crystal	space group	system	method	result	lab value
GeO2 (001)	C2/m	6.0 Å thick layer	r2SCAN meta-GGA	surface energy 0.7 J/m2	-
NiNb2Si2	Immm	-	TM	density of states within about 0.4 eV of the Fermi level 0.345 states/eV per atom	-
AlCoFe4 (110)	P4/mmm	7.9 Å thick layer	EAM (force field)	surface energy 1.6 J/m2	-
Ti2CaO4	Cmcm	-	BEEF-vdW	volume 11 Å³/atom	volume = 10.87 Å³/atom (diffraction)